vdW-DF2 predicts that a freestanding sheet of Bi2GeTe4 has an ionization potential of 5.6 eV. DFT-PBEsol gives FeNiB2 (Imma) (+4.5% biaxial strain in the (001) plane, other dimensions held) a magnetic moment per atom of 0.2 μ_B/atom. HSE03 gives a sheet of HfTiS2Se2 (+0.8% biaxial strain in its plane) a theoretical bandgap of 0.8 eV. DFT-PBE gives MnRh (Pm-3m) (+1% (001) biaxial strain) a cell volume per atom of 14 Å^3/atom. Measurements on unstrained MnRh (Pm-3m) find a volume of 14.20 Å³/atom (diffraction). GFN1-xTB (tight binding) predicts that As3Ga2In3P2 (R3m) (at 3 gigapascals) has a cell volume per atom of 24 Å^3/atom. DFT-PBEsol predicts that BaCaO6Ti2 (P4/mmm) has a theoretical smallest direct gap of 2.088 eV. DFT (LDA) gives B27 SiTi (-3.6% axial strain along [100] at fixed cross-section) a mean NN distance of 2.436 angstrom, a minimum first-shell distance around Ti of 2.505 angstrom and a maximum distance from Ti to its first-shell neighbors of 2.672 angstrom. HSE06@PBE predicts that AgF6GeRb (P3m1) (+1.6% axial strain in the [0001] direction) has a theoretical smallest direct gap of 5.080 eV. PET-OMat-S+D3(BJ) (machine-learned potential) predicts that InGa3Se2S2 (P3m1) has a Hill-averaged shear modulus G_H of 19.57 GPa, a VRH Young's modulus of 48.97 GPa, a c11 of 90.78 GPa, a c12 of 25.80 GPa, a c13 of 10.34 GPa and a c33 of 43.95 GPa. DFT-PBEsol predicts that Ga4La2NiPd (Amm2) (-0.5% axial strain in the [010] direction) has a maximum distance from La to its first-shell neighbors of 3.420 angstrom and a mean ε_trans of 0.135 %. LAK predicts that cubic diamond (C) (remark: without LO-TO splitting) has an ω_max(Γ) of 1341 1/cm. As measured, C (Fd-3m) has a highest zone-centre phonon of 1332 cm⁻¹ (diamond, single crystal, T2g, Raman). PBE+D4 gives BaHg (Pm-3m) (+1% (001) biaxial strain) (remark: without LO-TO splitting) an ω_max(Γ) of 72 1/cm.